Computed values

crystal & symmetry & case & theory & remark & result & experimental value \\
\hline
hexagonal intermetallic LaCu2 & P6/mmm & -1.5% (11-20) biaxial strain & LDA & - & density of states within about 0.2 eV of the Fermi energy 0.617 states/eV per atom; mean carrier speed at the Fermi energy 5.304 10⁵ m/s & - \\
ZrRuN2 & R-3m & -2% biaxial strain in the (0001) plane & PBE & - & a-axis length 3.251 Å; c 13.68 Å; ρ 8.761 g/cm3; average nearest-neighbour interatomic distance 2.176 Å; minimum first-shell distance around N 2.154 Å; longest N–neighbour distance in the first coordination sphere 2.241 Å & - \\
rhombohedral ordered Sc0.5Al0.5N & R-3m & - & revPBE & doubtful: it includes the strain energy of another functional's geometry & formation energy per atom -1.3 eV atom⁻¹ & - \\
θ-aluminium oxide & C2/m & - & GLLB-SC & - & calculated smallest valence-to-conduction band gap at the same k-point 8.244 eV & Al2O3 (α, R-3c): band gap = 8.8 eV (direct) \\
cubic molybdenum cobalt silicide MoCoSi & F-43m & - & optB88-vdW & without LO-TO splitting & highest-frequency Γ mode without LO–TO splitting 315 1/cm & - \\
AgPtFeF6 & P-31c & - & PBE+U & - & V/N 14 Å³/atom & - \\
hafnium disulphide (HfS2) & - & 2D form & HSE06 & - & calculated smallest valence-to-conduction band gap at the same k-point 2.985 eV & - \\
Ti & Fm-3m & - & vdW-DF & - & V/N 18 Å³/atom & Ti (P63/mmc): volume = 17.66 Å³/atom (diffraction) \\